- ZrAgAl in #194, (11-20) face, slab thickness = 6.8 Å: r2SCAN+rVV10 work function 4.5 eV
- Y3ZrO in Pm-3m, neutral Zr vacancy, 40-atom cell: HSEsol density of states within about 0.4 eV of the Fermi level 0.972 states/eV per atom
- SrRuSi2 in P21/m, (100) surface, 9.0 Å film: HSE12s calculated band gap 0.0 eV
- ScHfSn in P4/nmm, (100) surface, 8.4 Å film: rev-vdW-DF2 (remark: doubtful: it includes the strain energy of another functional's geometry) surface energy 1.7 J/m²
- Au4InSn2 in Pbam, (010) surface, 5.2 Å film: r2SCAN+SOC (remark: doubtful: it includes the strain energy of another functional's geometry) surface energy 0.6 J/m²
- UPdSn in #194, (10-10) face, slab thickness = 8.5 Å: r²SCAN density of states within about 0.2 eV of the Fermi level 0.801 states/eV per atom, spin polarisation near the Fermi level 34.76 %, largest spin moment on one atom 2.443 μB
- hexagonal gallium telluride in #194, Lu_Te, with 6.25% lutetium: HSE06+D3(BJ) calculated widest gap near the Fermi level 0.292 eV, calculated gap between filled and empty levels 0.000 eV [experiment: GaTe (P63/mmc): smallest direct gap 1.45 eV (film, optical transmission)]
- W3Mo5 in Im-3m: r²SCAN lattice constant a 6.316 Å
- ordered Hf0.25Zr0.75Bi in #59, neutral Va_Zr (next to 6 Bi, 1 Hf and 3 Zr), supercell size: 32 atoms: r²SCAN mean outward shift of the defect site's first shell of neighbours -0.037 Å, largest shift of a host atom 0.211 Å
- zinc-blende CdSe in F-43m, Ge substituting for Cd, 1 in 16: HSE06 calculated widest gap near the Fermi level 1.130 eV, calculated gap between filled and empty levels 1.130 eV [experiment: undoped CdSe (zincblende, F-43m): band gap 1.7 eV (300 K)]
- AgIBr2 in C2/m, (100) surface, 7.4 Å film: r2SCAN+D4 ionization potential 5.9 eV
- Cs2NiH4 in #139: LDA bulk modulus 17 GPa